DFT results

compound & space group & system & functional & remark & result & experimental value \\
\hline
VN & P$\bar{6}$2m, No. 189 & - & revPBE & - & electronic density of states near the Fermi level (within about 0.2 eV) 0.273 states/eV per atom & - \\
In$_{2}$GaN$_{3}$ & P$\bar{3}$m1, No. 164 & +0.75% (10$\bar{1}$0) biaxial strain & GFN1-xTB (tight binding) & - & elastic strain energy 0.951 meV/atom; average in-plane stress (tensile positive) 1.522 GPa & - \\
CuPt-ordered GaAlAs2 & R3m & +3% uniaxial strain along [1-100] & PBE & - & elastic strain energy 6.752 meV/atom; uniaxial stress (tension positive) 3.051 GPa & - \\
Sr$_{2}$ZrHfO$_{6}$ & I4/m, No. 87 & - & MACE-MPA-0 (machine-learned potential) & - & formation enthalpy -3.5 eV per atom & - \\
Y$_{2}$InN$_{3}$ & P$\bar{3}$m1, No. 164 & -1% [0001] uniaxial strain & PET-OMAD-S (machine-learned potential) & - & mean atomic volume 14 Å^3/atom & - \\
Ru$_{3}$Ni & Immm, No. 71 & - & PBEsol & - & electronic density of states near the Fermi level (within about 0.2 eV) 1.116 states/eV per atom; average band velocity magnitude at E$_{F}$ 3.445 10⁵ m/s & - \\
Si & C2/m, No. 12 & - & Tersoff (force field) & - & lowest Γ-point phonon frequency excluding acoustic modes (imaginary reported as negative) 95.26 cm^-1 & - \\
AuSn$_{3}$ & Pm$\bar{3}$m, No. 221 & - & PBE & - & density ρ 9.165 g cm⁻³; mean nearest-neighbour (NN) spacing 3.284 Å; lattice constant a 4.645 Å; avg. NN distance at the Au site (12 neighbors) 3.284 Å & - \\
Hf$_{2}$N$_{2}$IBr & - & ultrathin sheet & PBE & - & calculated minimum vertical band gap 2.273 eV & - \\
Ga3AlAs3Sb & Cm & - & LDA & - & calculated bandgap 0.2 eV & - \\
Si$_{2}$CO$_{6}$ & C2, No. 5 & at 8 GPa & GW (G₀W₀@PBE) & - & calculated minimum vertical band gap 10.05 eV & - \\
Mg$_{3}$CdZn$_{2}$O$_{6}$ & Cm, No. 8 & +2.4% (001) biaxial strain & mBJ & - & calculated minimum vertical band gap 3.358 eV & - \\
InBNSb & P3m1 & +1.5% biaxial strain in the (11-20) plane & PBE & - & density of states at the Fermi level 0.184 states/eV per atom; elastic strain energy 4.675 meV/atom; average in-plane stress (tensile positive) 2.614 GPa & - \\
NiZnGe$_{2}$O$_{6}$ & C2/c, No. 15 & - & PBE+U & - & net spin moment 0.2 Bohr magnetons per atom & - \\
In4GaSb5 & R3m & - & PBEsol & - & mean atomic volume 33 Å^3/atom & - \\
CoNi$_{3}$Si$_{4}$ & Pmc2$_{1}$, No. 26 & - & SevenNet-l3i5 (machine-learned potential) & - & mean atomic volume 12 Å^3/atom & - \\
Rb3Co2Nb3O12 & P-62m & - & r2SCAN & - & largest local magnetic moment (spin contribution) 2.790 μ_B & - \\
K2IBr & P4/mmm & - & r2SCAN+D4 & - & bulk modulus 17 GPa & - \\
Ga$_{2}$AlN$_{3}$ & P3m1, No. 156 & +3% [11$\bar{2}$0] uniaxial strain & LDA & - & harmonic average of the effective mass of holes over crystal directions 0.485 m_e; elastic strain energy 8.617 meV/atom; uniaxial stress (tension positive) 8.477 GPa & - \\
ordered Ge$_{0.75}$Si$_{0.25}$O$_{2}$ & P2, No. 3 & +1% equibiaxial strain in (001), other strain components zero & PBE & - & calculated minimum vertical band gap 1.914 eV & - \\
VTaO$_{4}$ & I$\bar{4}$m2, No. 119 & -1% (110) biaxial strain & PBEsol & - & mean atomic volume 12 Å^3/atom & - \\
Ba2ScTaO6 & Pmm2 & +1.5% uniaxial strain along [100] & PBEsol & - & mean atomic volume 14 Å^3/atom & - \\
PbSi7 & Pm & on the lattice of GeSi7 & PBEsol & - & electronic density of states near the Fermi level (within about 0.2 eV) 0.102 states/eV per atom & - \\
wurtzite CuCl & P63mc & +0.8% uniaxial strain along [1-100] & RPBE & - & mean atomic volume 22 Å^3/atom & unstrained CuCl (P63mc): volume = 21.25 Å³/atom (diffraction) \\
Lu3NbO7 & Cmmm & - & r2SCAN & - & formation enthalpy -3.6 eV per atom & - \\
alpha-Si$_{3}$N$_{4}$ & - & at 6 GPa & PBE & - & mean atomic volume 11 Å^3/atom & Si3N4 (P31c) at ambient pressure: volume = 10.49 Å³/atom (diffraction) \\
trigonal Se & P3$_{1}$21, No. 152 & - & PET-OMat-S (machine-learned potential) & - & mean atomic volume 31 Å^3/atom & volume = 27.26 Å³/atom (diffraction) \\
PbPtHfO$_{4}$ & I4mm, No. 107 & - & rVV10 & doubtful & harmonic average of the effective mass of holes over crystal directions 0.529 m_e & - \\
Mg$_{4}$GeBr$_{4}$ & P$\bar{4}$3m, No. 215 & - & PBE+D3(BJ) & - & mean atomic volume 29 Å^3/atom & - \\
BeHg$_{3}$Zn$_{2}$Se$_{6}$ & Cm, No. 8 & - & PET-MAD-S 1.6+D3(BJ) (machine-learned potential) & - & mean atomic volume 25 Å^3/atom & - \\
ZrCoH2 & Cmmm & - & PBEsol & - & formation enthalpy -0.4 eV per atom & - \\
Ga$_{4}$Al$_{2}$P$_{3}$As$_{3}$ & Pm, No. 6 & - & PBEsol & - & bulk modulus 78 GPa & - \\